With GLLB-SC, we obtain for Ge4SSeTe2 (Pm) (+2.25% shear strain between [100] and [010]) an effective mass of electrons of 0.32 m_e.
With GGA-PBE, we obtain for Al2NiRu (P4/mmm, No. 123) a heat of formation of -0.69 eV atom⁻¹.
Calculations on L10 PtCo (P4/mmm, No. 123) (spins ferromagnetic) with rSCAN yield an electronic DOS in a window of about ±0.4 eV centered on the Fermi energy of 0.855 states/eV per atom, a spin polarization near EF of -63.57 % and a maximum atom-resolved spin moment of 2.114 μ_B. When PtCo (P4/mmm) is measured, the ordered moment is 1.7 μB (for Co, on a powder).
With GGA-PBEsol, we obtain for 10H-SiC (P3m1) (-2% uniaxial strain along [0001]) an effective mass of electrons of 0.48 m_e. In experiments on unstrained SiC (6H, P63mc), the electron mass is 0.69 m_e.
Calculations on GaBP2 (P3m1, No. 156) (+2% biaxial strain in the (0001) plane, other dimensions held) with GW (G0W0 from PBEsol) yield a calculated Eg^dir of 1.549 eV.
With PET-OMat-S (machine-learned potential), we obtain for Mo4W2TaAl (R-3m, No. 166) a heat of formation of -0.07 eV atom⁻¹.
With HSE06 hybrid DFT, we obtain for a two-dimensional (2D) nanosheet of ZrS2 (on the lattice of ZrSe2) a calculated Eg^dir of 2.654 eV.
With LAK, we obtain for GaAlIn2Sb3As (Amm2, No. 38) a heat of formation of -0.31 eV atom⁻¹.
With DFT-LDA, we obtain for alpha-AlLiO2 (R-3m, No. 166) (+1% biaxial strain in the (11-20) plane, other dimensions held) (remark: without LO-TO splitting) a highest-frequency Γ mode without LO–TO splitting of 719 cm-1.
Calculations on GeSi3O8 (C2, No. 5) (+2.4% biaxial strain in the (001) plane) with r2SCAN meta-GGA yield an effective mass of electrons of 0.59 m_e.
Calculations on Sn2Mn3V3 (P-6m2, No. 187) (+1.6% biaxial strain in the (0001) plane, other dimensions held) with SCAN (remark: doubtful) yield a magnetic moment per atom of 0.68 μ_B/atom.
Calculations on hcp Tm (P63/mmc) (-2% uniaxial strain along [11-20]) with PET-OMat-S (machine-learned potential) yield a volume of 30.1 Å3/atom. Measurements on unstrained Tm (P63/mmc) find a volume of 30.10 Å³/atom (diffraction).
With GGA-PBEsol, we obtain for In2CaSi2 (P4mm, No. 99) (+3% biaxial strain in the (001) plane) a unit-cell parameter a of 4.480 Å, a length of lattice vector c of 7.014 Å, a mass per unit volume of 3.845 g/cc, an average nearest-neighbor distance of 2.790 Å, a minimum first-shell distance around Si of 2.705 Å and a longest center-to-vertex distance in the Si coordination polyhedron of 3.250 Å.
With GGA-PBEsol, we obtain for CSi2O6 (C222, No. 21) a heat of formation of -2.03 eV atom⁻¹.
With CHGNet 0.3.0 (machine-learned potential), we obtain for AlBP2 (Pm, No. 6) (+0.5% uniaxial strain along [001]) a volume of 15.7 Å3/atom.
With HSE06 hybrid DFT, we obtain for Mg3MnZn2O6 (P3m1) (P3m1 order with 12% unlike pairs) a magnetic moment per atom of 0.42 μ_B/atom.
With GGA-PBEsol, we obtain for B20 CoSi (P2_13, No. 198) a K0 of 242 GPa. As measured, CoSi (P213) has a bulk modulus of 207 GPa.
Calculations on PtIrCoRuSi8 (Pmm2, No. 25) with r2SCAN meta-GGA yield an electronic DOS in a window of about ±0.4 eV centered on the Fermi energy of 0.285 states/eV per atom.
Calculations on Al2BN3 (P3m1) with GGA-PBE (remark: doubtful) yield an effective mass of electrons of 0.67 m_e.
With PBEsol+D3(BJ), we obtain for SbGa2AlP4 (P-4m2, No. 115) a DOS(EF) of 0.445 states/eV per atom.
Calculations on HfSi2O6 (C222, No. 21) with PBE0 yield a calculated Eg^dir of 7.672 eV.
With HSE06 hybrid DFT, we obtain for MnSe (R-3m, No. 166) (-1% biaxial strain in the (0001) plane) a calculated Eg of 2.39 eV. Experimentally, unstrained MnSe (NaCl type, Fm-3m) has a band gap of 2.5 eV.
With GGA-PBE, we obtain for Fe3Co2 (C2/m, No. 12) a magnetic moment per atom of 2.24 μ_B/atom.
Calculations on SnGe3S4 (Pm, No. 6) with optB88-vdW yield a calculated Eg of 1.04 eV. Experimentally, Ge0.75Sn0.25S (Pnma) has a band gap of 1.4 eV (nanostructure, diffuse reflectance).